Calculated properties

compound & space group & system & theory & remark & result & experiment \\
\hline
Ca₄As₂ClI & R3̄m, no. 166 & - & DFT-r2SCAN & - & calculated density 3.406 g/cm^3; mean nearest-neighbor separation 2.986 Å; lattice constant a 4.328 Å; cell length c 42.60 Å; mean As-site bond distance (CN = 6) 2.894 Å & - \\
SrCaAg2 & Amm2 & - & PET-OMat-S (machine-learned potential) & - & volume 29.8 A^3/atom & - \\
rock-salt TaC & Fm-3m & -1.5% biaxial strain in the (110) plane & MS-PBEl & - & volume 10.9 A^3/atom & unstrained TaC (Fm-3m): volume 11.04 Å³/atom (diffraction) \\
Pt₂Ge₂TeS & P2₁, no. 4 & at a pressure of 20 GPa & DFT-r2SCAN & - & volume 17.0 A^3/atom & - \\
SrMg₂H₆ & P4/mmm, no. 123 & - & DD-r2SCANH & - & calculated E_g 5.02 eV & - \\
wurtzite CdTe & - & - & DFT-r2SCAN & - & volume 35.3 A^3/atom & CdTe (F-43m): volume 34.01 Å³/atom (diffraction) \\
Zn₂SeTe & R3̄m, no. 166 & - & PET-OMAD-S (machine-learned potential) & - & G_Hill 25.99 GPa; VRH Young's modulus 69.17 GPa; C11 94.85 GPa; C12 58.28 GPa; C13 48.95 GPa; C33 110.0 GPa & - \\
wurtzite ZnTe & - & ε_[112̄0] = +0.75%, uniaxial & r2SCAN0 & - & calculated E_g 3.20 eV & ZnTe (P63mc): band gap 2.3 eV (nanostructure, micro-photoluminescence of single nanowires at room temperature) \\
Li4Mg2ZnCdAs4 & I-42m & - & DFT-HSE06 & - & highest zone-center phonon frequency of the computed cell 387.8 cm^-1; mixing energy relative to Li₂MgZnAs₂ and Li₂MgCdAs₂ in the P4̄m2 structure -0.282 meV/atom & - \\
CsRbBi₂S₄ & C2, no. 5 & +3.6% shear, axes [100] and [010] & RS-DDH & - & calculated minimum vertical band gap 3.311 eV & - \\
Ga₂Sc₃N₅ & R3m, no. 160 & - & DFT-PBEsol & - & volume 13.1 A^3/atom & - \\
CaAg₅Ga & I4̄m2, no. 119 & - & DFT-PBEsol & - & E_form -0.19 eV per atom & - \\
HfTi₄S₃Se₇ & P3m1, no. 156 & with the lattice vectors of HfSn₄S₃Se₇ & DFT-r2SCAN & - & calculated minimum vertical band gap 0.232 eV & - \\
Ta₃Hg & Pm3̄n, no. 223 & - & DFT-r2SCAN & - & average DOS within approximately ±0.2 eV of the Fermi level 1.530 states/eV per atom & - \\
CdZn₃SeTe₃ & Amm2, no. 38 & - & r2SCAN+SOC & - & conduction-band effective mass 0.11 mₑ & - \\
Au₂CaSnSe₂Te₂ & C2, no. 5 & - & DFT-PBEsol & doubtful: the cells may differ in a second way, such as a distortion that only some of them made, so their differences needn't come from the stated change & E_form -0.47 eV per atom & - \\
Ca₂Ag₂Al & Immm, no. 71 & - & DFT-HSE06 & without LO-TO splitting & top zone-centre optical mode 247 cm^-1 & - \\
CaLa2Li3 & P4/mmm & - & SevenNet-0 (machine-learned potential) & - & incompressibility 24 GPa & - \\
Hg3ZnTe4 & Amm2 & at 1 GPa & r2SCAN+D4 & - & volume 32.5 A^3/atom & - \\
TaPd₃ & Pmmn, no. 59 & with the lattice vectors of TaNi₃ & rMS-RPBEl & - & average DOS within approximately ±0.2 eV of the Fermi level 0.416 states/eV per atom & - \\
beta′-MoO₃ & - & +2.25% shear, axes [010] and [001] & DFT-PBEsol & - & strain-induced change in total energy 0.999 meV/atom; σ_shear 1.077 GPa & - \\
SrCu4P2 & R-3m & - & DFT-r2SCAN & - & lattice constant a 4.032 Å; cell length c 23.31 Å; calculated density 6.129 g/cm^3; mean nearest-neighbor separation 2.449 Å & - \\
Sn2OFBr & Cmme & +5.4% shear strain between [010] and [001] & SevenNet-l3i5 (machine-learned potential) & - & strain-induced change in total energy -0.428 meV/atom; σ_shear 0.351 GPa & - \\
SrAuP & P-6m2 & - & AM05 & - & C13 30.99 GPa; C33 100.8 GPa; C44 32.95 GPa; ν_H 0.265; polycrystalline longitudinal elastic wave velocity v_l 4.030 km/s; S-wave velocity of the polycrystalline material 2.280 km/s & - \\
CdGaAlSe₃Te & P1, no. 1 & - & DFT-PBEsol & - & static dielectric constant 10.6 & - \\
Y₄Pb₇Ge & Cm, no. 8 & - & DFT-PBEsol & - & G_Hill 33.29 GPa; VRH Young's modulus 84.39 GPa; highest zone-center phonon frequency of the computed cell 158.5 cm^-1; mixing energy relative to YGe₂ and YPb₂ in the Cmcm structure 37.97 meV/atom; ν_H 0.268; polycrystalline longitudinal elastic wave velocity v_l 3.278 km/s & - \\
SnGe & P3̄m1, no. 164 & +1.6% isotropic strain within the (0001) plane & SCAN & - & average DOS within approximately ±0.2 eV of the Fermi level 0.200 states/eV per atom; average electron speed at the Fermi level 4.055 10⁵ m/s & - \\
K₂CdThTeS₃ & Pm, no. 6 & - & DFT-HSE06 & doubtful: it includes the strain energy of another functional's geometry & mixing energy relative to K₂CdThTe₄ and K₂CdThS₄ in the P2/m structure -13.62 meV/atom & - \\
K₂MgGeS₄ & I4̄2m, no. 121 & - & DFT (LDA) & doubtful & hole eff. mass (directional harmonic avg.) 1.424 mₑ & - \\
RhCuTe4 & P2/m & +1.6% uniaxial strain along [100] & DFT-PBEsol & - & volume 23.9 A^3/atom & - \\
ZnGa₂STe₂Se & P1, no. 1 & (100) biaxial strain, ε_∥ = +1.6%, ε_⊥ = 0 & DFT-PBEsol & doubtful & static dielectric constant 12.3 & - \\
LaSeCl & Pmmn & - & r2SCAN+D3(BJ) & - & volume 29.3 A^3/atom & - \\